First-principles data

Calculations on BaAgBi [P6₃/mmc] (under an applied pressure of 1 GPa) with DFT (PBEsol) yield a calculated band gap E_g of 0.0 eV.
With GW (G0W0@PBE), we obtain for ordered Cs₀.₅K₀.₅Br [P-3m1] (+1.5% biaxial strain parallel to (0001)) a calculated band gap E_g of 6.7 eV.
With DFT (LDA), we obtain for Y₂Se₂HI [Pmm2] (-3% biaxial strain parallel to (010)) a calculated band gap E_g of 0.0 eV.
Calculations on LiAg₂ [P2/m] (+1.5% strain along the [010] axis, no transverse cell relaxation) with DFT (LDA) yield a calculated band gap E_g of 0.0 eV.
Calculations on CuPt-ordered Ga₀.₅Al₀.₅As (-1.5% [0001] uniaxial strain) with HSE06@PBE yield a calculated band gap E_g of 1.4 eV.
With MS2, we obtain for Ti₃AlN [Pm-3m] (under an applied pressure of 1.5 GPa) a calculated band gap E_g of 0.0 eV.
With DFT (PBEsol), we obtain for RhCu2Al3 [Fmm2] a calculated band gap E_g of 0.0 eV.
When unstrained Mg2Sn (Fm-3m) is measured, the band gap is 0.2 eV. Calculations on antifluorite Mg2Sn [Fm-3m] (+3% shear strain between [001] and [110]) with DFT (PBE) yield a calculated band gap E_g of 0.0 eV.
Experiment gives BiOCl (P4/nmm) a band gap of 3.21 eV (undoped). Calculations on tetragonal BiOCl with revPBE+D3(BJ) yield a calculated band gap E_g of 2.6 eV.
Calculations on Ga₂AlAs₃ [Imm2] (+3% biaxial strain parallel to (001)) with HSE06@PBE yield a calculated band gap E_g of 1.1 eV.
With DFT (r2SCAN), we obtain for IrMoO₅ [Amm2] (+3.6% biaxial strain in (001), no Poisson relaxation) a calculated band gap E_g of 0.0 eV.
Calculations on RuV₂NbO₈ [Cm] (+0.75% [001] uniaxial strain) with DFT (PBEsol) yield a calculated band gap E_g of 0.0 eV.
Calculations on ScB₂N₃ [Fmm2] (at the lattice parameters of AlB₂N₃) with DFT (LDA) yield a calculated band gap E_g of 0.0 eV.
Calculations on Ca₂P [R-3m] (-0.5% biaxial strain parallel to (0001)) with r2SCAN+D3(BJ) yield a calculated band gap E_g of 0.0 eV.
In experiments on GaSe (R3m), the band gap is 2.01 eV (295 K, photoluminescence peak). Calculations on 3R-GaSe with HSE06@PBE (remark: doubtful: the step to a band edge, which was taken from another method's bands, may not hold here) yield a calculated band gap E_g of 1.4 eV.
Calculations on AgIn₂Sn₂ [I4mm] (-0.75% biaxial strain parallel to (001)) with DFT (PBEsol) yield a calculated band gap E_g of 0.0 eV.
Calculations on In₂GaP₂As [Imm2] (+1.5% biaxial strain in (001), no Poisson relaxation) with r2SCAN+D3(BJ) yield a calculated band gap E_g of 0.4 eV.
With DFT (PBE), we obtain for ZrMoCN [P-3m1] a calculated band gap E_g of 0.0 eV.
With HSE06@PBE, we obtain for ordered In₀.₅Ga₀.₅S [P6₃mc] (at the lattice parameters of InGaSe₂) a calculated band gap E_g of 1.2 eV.
In the lab, ZrO2 (tetragonal, P42/nmc) at ambient pressure shows a band gap of 5.8 eV. Calculations on tetragonal ZrO₂ (under an applied pressure of 6 GPa) with hybrid DFT (HSE06) yield a calculated band gap E_g of 5.7 eV.
With GLLB-SC, we obtain for an isolated sheet of PbSeO₃ (in-plane ε_xx = ε_yy = +0.75%) a calculated band gap E_g of 6.3 eV.
Calculations on Ag₃Ga [Pm-3m] with DFT (LDA) yield a calculated band gap E_g of 0.0 eV.
Measurements on unstrained GaPO4 (P3121) find a band gap of 7.1 eV. With HSE06@PBE, we obtain for quartz-type GaPO₄ (-1.5% [11-20] uniaxial strain) a calculated band gap E_g of 6.3 eV.
Calculations on ordered HgBr₀.₅I₀.₅ [I4mm] with HSE06@PBE yield a calculated band gap E_g of 2.6 eV.
Calculations on α-CsPbBr₃ (+2% biaxial strain in (111), no Poisson relaxation) with DFT (PBE) yield a calculated band gap E_g of 1.8 eV.
Calculations on Sn3GeSi2N8 [Pm] (+1.5% biaxial strain in the (001) plane) with PBE0@PBE yield a calculated band gap E_g of 3.1 eV.
With DFT (PBEsol), we obtain for Ag₄Cu₃In₃ [Amm2] (under an applied pressure of 5 GPa) a calculated band gap E_g of 0.0 eV.
With GW (G0W0@PBE), we obtain for Mg₂AsI [R3m] (under an applied pressure of 2 GPa) a calculated band gap E_g of 1.8 eV.
With hybrid DFT (HSE06), we obtain for ordered W₀.₅Mo₀.₅Se₃ [Pmma] (under an applied pressure of 2 GPa) a calculated band gap E_g of 0.0 eV.
Calculations on CdZn₂O₃ [Cm] with PBE0@PBE yield a calculated band gap E_g of 2.5 eV.
With DFT (PBEsol), we obtain for La₃Sc₃Tl₂C₂ [P-4m2] (-3% biaxial strain parallel to (001)) a calculated band gap E_g of 0.0 eV.
With PBE+D3, we obtain for AlBP2 [P-6m2] a calculated band gap E_g of 0.3 eV.